Computed values

NbNiSi in F-43m was studied in WC, where its DOS near EF (about ±0.2 eV) equals 0.962 states/eV per atom and its average band velocity magnitude at EF equals 3.048 10⁵ m/s.

the tetragonal CuPt (110) surface in P4mm, tetragonal (5.8-Å-thick slab) was studied in LDA, where its DOS near EF (about ±0.2 eV) equals 0.933 states/eV per atom.

A (11-20) film of CoPt (about 8 Å thick ({110} on the underlying cubic axes), with Fe for the outermost Co) was studied in GGA-PBE, where its DOS near EF (about ±0.2 eV) equals 1.098 states/eV per atom, its spin polarization near the Fermi level equals -70.52 % and its largest on-site spin moment equals 3.148 μB.

the orthorhombic VTiSi₄ (110) surface in F222, orthorhombic (4.0-Å-thick slab) was studied in GGA-PBEsol, where its DOS near EF (about ±0.2 eV) equals 0.667 states/eV per atom.

Within rev-vdW-DF2, the (11-20) surface of HfN in P63mc (5.2 Å film) is found to have a DOS near EF (about ±0.2 eV) of 0.473 states/eV per atom.

the hcp ruthenium (101̄0) surface in P6₃/mmc, hexagonal (14.0-Å-thick slab) was studied in PW91, where its DOS near EF (about ±0.2 eV) equals 1.178 states/eV per atom.

Measurements on MnP (Pnma) find an ordered moment of 1.29 μB (for Mn). orthorhombic MnP (manganese phosphide) in Pnma, orthorhombic was studied in r²SCAN, where its DOS near EF (about ±0.2 eV) equals 0.443 states/eV per atom, its spin polarization near the Fermi level equals -49.43 % and its largest on-site spin moment equals 1.723 μB.

the orthorhombic NbVSe₄ (100) surface in Cmmm, orthorhombic (8.7-Å-thick slab) was studied in GGA-PBEsol, where its DOS near EF (about ±0.2 eV) equals 0.490 states/eV per atom, its spin polarization near the Fermi level equals 22.29 % and its largest on-site spin moment equals 1.184 μB.